Calculated properties

* BaFe2O4 (space group Ama2, no. 40): r²SCAN+U atomic volume 16.3 Å3/atom; vs measured: BaFe2O4 (Cmc21): volume 15.40 Å³/atom (diffraction)
* Rb2Mn4AuAs3 (space group P4/mmm): r²SCAN+rVV10 ρ 5.51 g cm⁻³, E_compound − E_competing phases 64 meV per atom, energy of cohesion 3.34 eV atom⁻¹
* BaMg2Sb2 (space group I4/mmm, no. 139): DFT (r2SCAN) atomic volume 31.0 Å3/atom; vs measured: BaMg2Sb2 (P-3m1): volume 31.92 Å³/atom (diffraction)
* CsRbO (space group R-3m, no. 166): vdW-DF3-opt2 E_exfol 9.5 meV Å⁻²
* K2Pb2TeSe2 (space group Fdd2, no. 43): r²SCAN+rVV10 heat of formation -0.92 eV atom⁻¹
* NaNi2O4 (space group C2/m, no. 12), double counting: following, kelvin: 600: PBEsol+DMFT at 600 K, paramagnetic DMFT spectral gap in the paramagnetic state 0.0 eV, m*/m_band (DMFT) 1.9, DMFT-calculated electronic heat capacity coefficient per f.u. 42.1 mJ/(mol K²), largest persistent on-site moment along one axis in the paramagnetic DMFT solution 0.5 μ_B, largest unscreened (instantaneous) local moment along one axis within DMFT 1.27 μ_B
* BaCaY2O5 (space group Cmcm): DFT (PBE) ρ 5.10 g cm⁻³, E_compound − E_competing phases 27 meV per atom, energy of cohesion 6.27 eV atom⁻¹
* Bi3O4Cl (space group P4/mmm): DFT (PBE) heat of formation -1.23 eV atom⁻¹
* KMnAuCl6 (space group I-4, no. 82): r²SCAN+U heat of formation -1.17 eV atom⁻¹
* LiCaMn6O8 (space group Fm-3m): DFT (r2SCAN) ρ 4.94 g cm⁻³, E_compound − E_competing phases 76 meV per atom, energy of cohesion 4.92 eV atom⁻¹, DOS at E_F 0.21 per eV per atom
* Be3B2O6 (space group Cm, no. 8): DFT (r2SCAN) shear modulus 158 GPa, Young's modulus E 378 GPa
* Nb2I5Cl (space group P-1): r²SCAN+rVV10 net magnetic moment μ 0.00 μB per atom
* SrVHO2 (space group P4/mmm, no. 123): r²SCAN+rVV10 atomic volume 11.2 Å3/atom
* cubic perovskite KMgCl3: G0W0 with the Bethe-Salpeter equation (from r²SCAN) lowest direct exciton energy (G0W0+BSE) 7.59 eV, calculated exciton binding energy E_b accounted for in the optical band gap 0.80 eV
* MnNi3N (space group Pmmm): r²SCAN+rVV10 net magnetic moment μ 0.00 μB per atom
* Cs2HgCl4 (space group I4/mmm, no. 139): evGW0 from PBE minimum vertical QP gap in eigenvalue-only self-consistent GW with fixed W (evGW0) 4.77 eV
* Ra2YTaO6 (space group Fm-3m): DFT (r2SCAN) net magnetic moment μ 0.00 μB per atom
* cubic Na3SbSe4 (space group I-43m): r²SCAN+rVV10 heat of formation -0.88 eV atom⁻¹
* Lu3SeSF5 (space group R3m, no. 160): DFT (r2SCAN) atomic volume 14.3 Å3/atom
* Ba3Sb2Te6 (space group P-1): r²SCAN+rVV10 net magnetic moment μ 0.00 μB per atom
* Fe3(HPO4)2(OH)5·2H2O (space group Cm): r²SCAN+U+rVV10 (remark: the magnetic order is undecided) maximum local magnetic moment 4.01 μ_B, μ_0M 0.22 T, energy gain of the FM state over the most stable alternative spin configuration -73.9 meV per magnetic atom
* TlRhSnBr6 (space group C2): vdW-DF-cx ρ 5.84 g cm⁻³, E_compound − E_competing phases 20 meV per atom
* NaTl3Te4 (space group I422, no. 97): hybrid DFT (HSE06) atomic volume 33.2 Å3/atom
* KFeF3 (space group I4/mcm, no. 140): DFT (r2SCAN) maximum local magnetic moment 3.36 μ_B, μ_0M 0.00 T, energy gain of the FM state over the most stable alternative spin configuration -55 meV per magnetic atom; vs measured: KFeF3 (Pm-3m): ordered moment 4.42 μB (for Fe)